Simulation summary

Task: estimate the DFT (r2SCAN) result for Ruddlesden–Popper Sr3Ti2O7 [I4/mmm].
Answer: calculated widest gap near the Fermi level 2.346 eV and calculated gap between filled and empty levels 2.346 eV
Measurements on it find a band gap of 3.44 eV (powder, 295 K, diffuse reflectance).

Q: What does optB88-vdW give for Cs substituting for Ba in BaPd5 [P6/mmm] (1 in 6)?
A: The density of states within about 0.4 eV of the Fermi level is 0.921 states/eV per atom.

Task: estimate the rVV10 result for a nanosheet of Hf2Zr3Se10 [No. 12] (2-layer).
Answer: ionization potential 5.69 eV

Task: estimate the DFT (PBEsol) result for orthorhombic BaCu2Se2 (remark: doubtful).
Answer: density 6.751 g/cm³

Task: estimate the DFT (PBEsol) result for a neutral Ga vacancy in Hf2Pd2Cu2InGa [P-4m2] (32-atom cell).
Answer: density of states within about 0.4 eV of the Fermi level 0.429 states/eV per atom

Task: estimate the optB88-vdW result for Ti at the Sb position (3-fold site) in antimonselite (diantimony triselenide) (1-in-16 replacement).
Answer: net spin moment of the cell 1 μB and largest spin moment on one atom 0.865 μB

Task: estimate the hybrid DFT (HSE06) result for Tl at the Pb position in a sheet of PbZnSeTe (1-in-9 replacement) (remark: doubtful).
Answer: net spin moment of the cell 1 μB

Task: estimate the DFT (PBEsol) result for the (111) surface of Cs2OsCl6 [Fm-3m] (11.7 Å film).
Answer: density of states within about 0.2 eV of the Fermi level 0.752 states/eV per atom, spin polarisation near the Fermi level -99.99 % and largest spin moment on one atom 1.418 μB

Task: estimate the DFT (r2SCAN) result for Ru2RhPt (1 1 0) [No. 99] (5.7 Å thick).
Answer: mean distance to the nearest neighbour 2.602 Å, distance between the film's outermost nuclei 3.783 Å and shortest distance between two atoms 2.523 Å

Q: What does DFT (PBEsol) give for the (10-10) surface of CaMgSc2Zn4 [R-3m] (5.4 Å film)?
A: The work function is 3.20 eV.

Task: estimate the DFT (r2SCAN) result for NbMnAs (10-10) [No. 189] (5.6 Å thick) (remark: not the ground state).
Answer: density of states within about 0.2 eV of the Fermi level 0.546 states/eV per atom, spin polarisation near the Fermi level 17.44 % and largest spin moment on one atom 3.963 μB

Task: estimate the MACE-MPA-0 (machine-learned potential) result for a neutral Sc monovacancy (14-fold site) in Sc4CSb2 [No. 139] (35-site supercell, all Δμ = 0 relative to the elemental phases).
Answer: formation energy 2.07 eV

Task: estimate the vdW-DF-cx result for Rh2B [No. 62] (remark: doubtful: it includes the strain energy of another functional's geometry).
Answer: formation energy -0.21 eV/atom

Q: What does DFT (PBEsol) give for a thin film exposing the (110) face of Mg8La (slab thickness ca. 14 Å, Miller indices {100} referred to the underlying cubic lattice)?
A: The work function is 3.43 eV.

Task: estimate the vdW-DF3-opt2 result for the (11-20) surface of HfZrAsP [P-3m1] (9.2 Å film).
Answer: density of states within about 0.2 eV of the Fermi level 0.486 states/eV per atom

Q: What does DFT (r2SCAN) give for Cs2IrClBr5 [No. 107]?
A: The lattice constant a is 7.443 Å, the lattice constant c is 11.01 Å, the density is 4.863 g/cm³, the mean distance to the nearest neighbour is 2.735 Å and the shortest distance between two atoms is 2.366 Å.

Task: estimate the DFT (PBEsol) result for a thin film exposing the (100) face of PdAu4In (film thickness ~9 Å, plane indexed on the ordered lattice, Cu replacing the outermost Au atoms).
Answer: work function 4.65 eV

Task: estimate the SevenNet-0+D3(BJ) (machine-learned potential) result for ZnAlGaSiAs4 [No. 82].
Answer: transverse speed of sound in a polycrystal 2.301 km/s and elastic Debye temperature 273.5 K

Q: What does HSEsol+SOC give for TaCu2Zn3 (1 1 0) [No. 123] (4.0 Å thick)?
A: The work function is 4.36 eV.

Q: What does GFN1-xTB (tight binding) give for the neutral Sc self-interstitial in ScZr4Se8 [No. 166] (26 atoms/cell) (remark: doubtful: it relaxed to a cell whose proportions differ from the given one's by over 8%)?
A: The density of states within about 0.4 eV of the Fermi level is 3.436 states/eV per atom.

Task: estimate the hybrid DFT (HSE06) result for orthorhombic Pd2Sn (0 1 0) (8.7 Å thick) (remark: doubtful: it includes the strain energy of another functional's geometry).
Answer: surface energy 1.23 J/m2

Task: estimate the DFT (r2SCAN) result for a thin film exposing the (10-11) face of Ba4Au3 (around 9 angstroms thick, outermost barium swapped out for calcium).
Answer: density of states within about 0.2 eV of the Fermi level 0.938 states/eV per atom

Task: estimate the hybrid DFT (HSE06) result for Cu substituting for Ni in CaNi2O5 [Cmcm] (25% Cu) (remark: not the ground state; doubtful).
Answer: net spin moment of the cell 6.999 μB

Task: estimate the DFT (PBEsol) result for BaGdCl5 [No. 15].
Answer: lattice constant a 5.445 Å, lattice constant b 19.09 Å and lattice constant c 6.756 Å

Q: What does hybrid DFT (HSE06) give for ZrNiCuAl [No. 216]?
A: The density of states within about 0.2 eV of the Fermi level is 0.283 states/eV per atom and the mean Fermi velocity is 5.063 10⁵ m/s.

Task: estimate the MS1 result for a nanosheet of Hf3TaSe4Te4 [No. 8] (2-layer).
Answer: density of states within about 0.2 eV of the Fermi level 0.366 states/eV per atom

Q: What does SG4 give for the (001) surface of Ti3Rh2Pt2 [C2/m] (18.8 Å film)?
A: The density of states within about 0.2 eV of the Fermi level is 0.826 states/eV per atom.

Q: What does r2SCAN+rVV10 give for MnPO4 [Pnma] (remark: not the ground state)?
A: The largest spin moment on one atom is 3.426 μB.

Q: What does hybrid DFT (HSE06) give for Rh4NiSi2 [No. 166] (remark: doubtful: it includes the strain energy of another functional's geometry)?
A: The formation energy is -0.75 eV/atom.

Task: estimate the r2SCAN+D3(BJ) result for a neutral Cl interstitial in InSbCl6 [P312] (24-atom cell, from the pure elements).
Answer: formation energy 1.18 eV

Task: estimate the r2SCAN+SOC result for Zn2InSb2 (11-20) [No. 164] (4.3 Å thick).
Answer: calculated band gap 0.00 eV

Task: estimate the PBEsol+SOC result for UCu2P2 [P-3m1] (remark: doubtful: the run may have ended in a false, metastable or unconverged electronic or spin state).
Answer: density of states within about 0.2 eV of the Fermi level 2.217 states/eV per atom and largest spin moment on one atom 0.003 μB
Experiment gives it an ordered moment of 2 μB (for U).